In experiments on Pt3In (Pm-3m), the volume is 15.86 Å³/atom (diffraction). L12 Pt3In was studied in DFT (PBE), where its volume equals 16.7 Å³/atom.
Within PET-MAD-S 1.6 (machine-learned potential), SnSiGe2 in P-4m2, tetragonal (-3% uniaxial strain along [100]) is found to have a lowest q = 0 optical phonon frequency ν_opt (minus sign if imaginary) of 74.99 cm^-1.
HfTi3Si8 in C222, orthorhombic (-1.2% biaxial strain in the (001) plane) was studied in PET-MAD-S 1.6 (machine-learned potential), where its E_strain equals 5.110 meV/atom and its average in-plane stress (σ_xx + σ_yy)/2 (tensile > 0) equals -4.862 GPa.
WO2Cl in P4/mmm, tetragonal (+0.8% biaxial strain in the (001) plane) was studied in DFT-LDA (remark: doubtful), where its N(E) within ~0.2 eV of E_F equals 0.328 states/eV per atom.
Measurements on unstrained TiAg (tP4, P4/nmm) find a = 4.11 Å. gamma-CuTi-type TiAg (+1.6% biaxial strain in the (110) plane) was studied in r2SCAN meta-GGA, where its length of lattice vector a equals 2.893 Å, its lattice constant c equals 8.279 Å, its theoretical density equals 7.472 g/cm3, its average nearest-neighbor distance equals 2.831 Å, its d_min(Ag–first shell) equals 2.893 Å and its longest Ag bond length in the first coordination shell equals 2.979 Å.
rhombohedral BaTiO3 in R3m (-1.6% biaxial strain in the (0001) plane) was studied in optB86b-vdW+U (remark: doubtful), where its E_strain equals 8.785 meV/atom and its average in-plane stress (σ_xx + σ_yy)/2 (tensile > 0) equals -6.527 GPa.
W2Ta2Se3Te5 in P3m1, trigonal was studied in BLYP (remark: doubtful: it includes the strain energy of another functional's geometry), where its formation energy equals -0.25 eV per atom.
In experiments on Ni (Fm-3m), the density is 8.9 g/cm³ (fcc, 298 K) and a = 3.524 Å (fcc). Ni was studied in DFT (PBEsol), where its theoretical density equals 9.387 g/cm3, its average nearest-neighbor distance equals 2.449 Å, its length of lattice vector a equals 3.463 Å and its average distance from the Ni site to its 12 nearest neighbors equals 2.449 Å.
Within PET-MAD-S 1.6 (machine-learned potential), Al5PAs2Sb2 in Cm, monoclinic (remark: without LO-TO splitting) is found to have a maximum zone-center phonon frequency (no LO-TO splitting) of 403 cm^-1.
Measurements on Au (Fm-3m) at ambient pressure find a plasma energy of 9 eV (approximate, Drude plasma energy). Within DFT (PBEsol), Au (at 8 GPa) is found to have a N(E) within ~0.2 eV of E_F of 0.277 states/eV per atom, a mean Fermi speed of 13.54 10⁵ m/s, a direction-averaged Drude plasma frequency of 9.115 eV and a ρ × λ (directional average) of 8.145 10⁻¹⁶ Ω m².
Within DFT (PBE), Fe2PtNi in Cmmm, orthorhombic (-3% biaxial strain in the (010) plane, other dimensions held) is found to have a net magnetic moment μ of 1.54 μB per atom.
MgSbF5 in P21/c, monoclinic (+0.8% biaxial strain in the (010) plane) was studied in DFT-LDA, where its direction-averaged hole mass m_h (harmonic mean) equals 4.056 mₑ, its E_strain equals 0.364 meV/atom and its average in-plane stress (σ_xx + σ_yy)/2 (tensile > 0) equals 0.581 GPa.
Within r2SCAN meta-GGA, Y2GeSiO7 in Cm, monoclinic is found to have a formation energy of -3.17 eV per atom.
As measured, SrTiO3 (Pm-3m) has a band gap of 3.3 eV (perovskite). cubic perovskite SrTiO3 was studied in DFT (PBEsol), where its calculated VBM–CBM gap equals 1.85 eV.
Within PBE+D3(BJ), MgHgZn2Te4 in P-4m2, tetragonal is found to have a direction-averaged hole mass m_h (harmonic mean) of 0.185 mₑ.
A sheet of GeBiSbS4 was studied in DFT (PBE), where its average nearest-neighbor distance equals 2.685 Å, its thickness excluding van der Waals radii equals 10.18 Å, its length of lattice vector a equals 3.922 Å and its average S-site bond length (first coordination sphere) equals 2.846 Å.
Hg2SSe in P-4m2 (-0.5% uniaxial strain along [001]) was studied in DFT (PBE), where its calculated VBM–CBM gap equals 0.00 eV.
Within DFT (PBE), a nanosheet of HfNI is found to have a lowest q = 0 optical phonon frequency ν_opt (minus sign if imaginary) of 59.85 cm^-1.
Within PBE+U, Cs2Li3FeO4 in Ibam, orthorhombic is found to have a volume of 15.6 Å³/atom.
Sn2GeSiN4 in Pmc21, orthorhombic was studied in optB88-vdW (remark: doubtful), where its direction-averaged hole mass m_h (harmonic mean) equals 0.463 mₑ.
Ga4TeSe3 in P-3m1, trigonal (P-3m1 order with 0% unlike pairs) was studied in PET-OMAD-S+D3(BJ) (machine-learned potential), where its total energy with respect to the P-3m1 configuration with 17% unlike-atom pairs equals -0.034 meV/atom.
TaVS2Se2 in P3m1, trigonal was studied in DFT-LDA, where its N(E) within ~0.2 eV of E_F equals 0.692 states/eV per atom, its spin polarization P close to the Fermi level equals -19.75 % and its maximum local spin moment equals 0.737 μB.
Within DFT (PBEsol), GaAl3Sb4 in Amm2, orthorhombic is found to have a calculated direct band gap of 0.465 eV.
Al2NP in R3m (-1.5% uniaxial strain along [0001]) was studied in DFT (PBE), where its E_strain equals 2.720 meV/atom and its σ (uniaxial, tension positive) equals -3.738 GPa.